Simulation summary

* Bi2S3 (space group R-3m): PBE+D3(BJ) (remark: without LO-TO splitting) highest phonon wavenumber at q = 0 (without LO–TO splitting) 264 cm⁻¹
* Na2GaAlO4 (space group P-3m1): SevenNet-l3i5 (machine-learned potential) (remark: without LO-TO splitting) highest phonon wavenumber at q = 0 (without LO–TO splitting) 670 cm⁻¹
* cubic HgF2: DFT (PBEsol) (remark: without LO-TO splitting) highest phonon wavenumber at q = 0 (without LO–TO splitting) 239 cm⁻¹
* rock-salt AgCl, (111) plane strained biaxially by +2.4%, remaining dimensions unchanged: PBE+D3(BJ) (remark: without LO-TO splitting) highest phonon wavenumber at q = 0 (without LO–TO splitting) 98 cm⁻¹; vs experiment: unstrained AgCl (Fm-3m): highest zone-centre phonon 105 cm⁻¹ (290 K, far-infrared reflection)
* rock-salt InN: optB88-vdW (remark: without LO-TO splitting) highest phonon wavenumber at q = 0 (without LO–TO splitting) 236 cm⁻¹; vs experiment: InN (F-43m): highest zone-centre phonon 457 cm⁻¹ (film, Raman scattering)
* Ga2AlP3 (space group I-4m2): GFN1-xTB (tight binding) (remark: without LO-TO splitting) highest phonon wavenumber at q = 0 (without LO–TO splitting) 385 cm⁻¹
* hcp Ti: MEAM (force field) (remark: without LO-TO splitting) highest phonon wavenumber at q = 0 (without LO–TO splitting) 257 cm⁻¹
* NaBiTi2O6 (space group I-42m): SevenNet-0 (machine-learned potential) (remark: without LO-TO splitting) highest phonon wavenumber at q = 0 (without LO–TO splitting) 770 cm⁻¹
* Sr3Si2Sb4 (space group C2/c): DFT (r2SCAN) (remark: without LO-TO splitting) highest phonon wavenumber at q = 0 (without LO–TO splitting) 435 cm⁻¹
* ordered In0.5Ga0.5Se0.5Te0.5 (space group P-6m2), under an applied pressure of 1 GPa: PBE+D3(BJ) (remark: without LO-TO splitting) highest phonon wavenumber at q = 0 (without LO–TO splitting) 283 cm⁻¹
* Fe2PtNi (space group Pmmm): EAM (force field) (remark: without LO-TO splitting) highest phonon wavenumber at q = 0 (without LO–TO splitting) 280 cm⁻¹
* CdI2-type MgI2, -1.6% biaxial strain parallel to (0001): r2SCAN+D3(BJ) (remark: without LO-TO splitting) highest phonon wavenumber at q = 0 (without LO–TO splitting) 275 cm⁻¹